Calculated properties

Experiment gives Ca2FeMoO6 (P21/c) an ordered moment of 4 μB (for Fe, neutron diffraction) and a saturation moment per atom of 0.36 μB (B-site ordered monoclinic double perovskite, ceramic, 5 K, SQUID magnetometry). According to r²SCAN+U, double perovskite Ca₂FeMoO₆ has a largest atom-resolved magnetic moment of 3.95 μB, a saturation magnetic polarisation Js of 0.40 T and an energy of the lowest non-ferromagnetic order relative to the ferromagnetic state of -80 meV per magnetic atom.